Simulation summary

We ran r²SCAN on the (0001) surface of Au2Cu3 (R-3m) (10.7 Å film) and found that its density of electronic states g(E) within roughly 0.2 eV on either side of the Fermi level is 0.268 states/eV per atom. When Pd substituting for Pt (next to 3 Ca, 3 In, 1 La and 4 Pt) in CaLaPt4In2 (P-6m2) (1 in 16) is calculated with HSE12s, the density of electronic states g(E) within roughly 0.4 eV on either side of the Fermi level is 0.363 states/eV per atom. We ran r²SCAN on a neutral vacant Cs site in CsSnSb (C2/m) (supercell of 36 atoms) and found that its average displacement of first-nearest-neighbor atoms away from the defect site is 0.016 Å and its largest atomic shift in the host crystal is 0.203 Å. We ran r²SCAN on a (100) slab of La$_{2}$PdO$_{2}$ (I4/mmm) (d$_{slab}$ = 3.9 Å) and found that its average distance from each atom to its closest neighbor is 2.421 Å, its z$_{max}$ − z$_{min}$ of the slab's atomic positions is 3.498 Å and its minimum atomic pair distance r$_{min}$ is 2.262 Å. We ran r²SCAN on Cl replacing O in ZrTi$_{2}$PdO (I4/mcm) (1 of 6 replaced) and found that its lattice parameter along the a axis is 5.691 Å, its unit-cell parameter c is 9.355 Å, its average bond length at the dopant site (6 nearest neighbors) is 2.323 Å and its relative change in volume per atom is 3.297 %. When a (110) slab of Sc$_{2}$IrAl (P4/mmm) (d$_{slab}$ = 11.6 Å) is calculated with r²SCAN, the density of electronic states g(E) within roughly 0.2 eV on either side of the Fermi level is 0.556 states/eV per atom. When a (100) slab of Mo$_{2}$RuNi (I4/mmm) (d$_{slab}$ = 7.6 Å) is calculated with PBEsol, the surface energy σ is 3.18 J m-2. When a neutral H interstitial in Rh5GaS8 (F222) (28-atom cell, from the pure elements) is calculated with SevenNet-0 (machine-learned potential) (remark: doubtful), the formation energy E$_{f}$ is 0.26 eV. We ran revM06 on Ba$_{3}$Y$_{4}$O$_{9}$ (R3) and found that its calculated widest DOS gap near the Fermi level E$_{F}$ is 6.197 eV and its calculated HOMO-LUMO gap is 6.197 eV. Experimentally, it has a band gap of 5.59 eV (powder, diffuse reflectance). We ran PBEsol on Li2AlGaSe4 (Pc) and found that its E$_{form}$ is -0.97 eV/atom. When RbIrTe2 (R-3m) is calculated with WC (remark: doubtful: it includes the strain energy of another functional's geometry), the E$_{form}$ is -0.46 eV/atom. We ran HSE06 on the (10-11) surface of Rh2NiAl4 (R-3m) (14.1 Å film) and found that its calculated energy band gap is 0.00 eV.